DFT results

Compound  Functional  Elastic constant C33 [GPa]  Elastic constant C44 [GPa]  Elastic constant C66 [GPa]  observed
dolomite calcium magnesium dicarbonate  RPBE  97.5  31.8  56.2  C33 = 113 GPa (dolomite, 298 K), C44 = 39.8 GPa (dolomite, 298 K)
c-boron nitride  vdW-DF3-opt2  786  450  450  C44 = 480 GPa